Crystal  Symmetry  Method  Volume [Å³ per atom]  experiment
C₁₂H₁₁CuIN₃S₂  P-1  r²SCAN+rVV10  12.5  -
TiCo6As4  P-6m2  r²SCAN  12.6  -
C₁₄H₁₀N₄O₆S  P-1  r²SCAN+rVV10  10.2  -
YbMnF₇  P2₁  r²SCAN+U  12.9  -
La₈AuSn₂  C2/m  r²SCAN  33.3  -
Sr₂Ag₂In  P4/mbm  r²SCAN  28.8  -
CsNaPuF₆  P-31c  r²SCAN  22.2  -
Ca₈Zn₂In  Imm2  r²SCAN  32.4  -
chopinite tribasic magnesium phosphate  P2₁/c  r²SCAN  10.6  volume = 12.18 Å³/atom (diffraction)
Cs2TcCl5F  I4mm  r²SCAN+rVV10  28.3  -
ordered Hf₀.₇₅Zr₀.₂₅Fe  P4/mmm  r²SCAN  15.6  -
C₇H₁₂AgBrN₂O₇S  P-1  r²SCAN+rVV10  10.4  -
SrMg₆Ge₂  P4/mmm  r²SCAN  23.1  -
NaCd2OsO6  P21/c  r²SCAN  12.4  -
La₂Ni₂Si  Immm  r²SCAN  20.0  -
BaAcPuO₆  P-31c  r²SCAN  18.5  -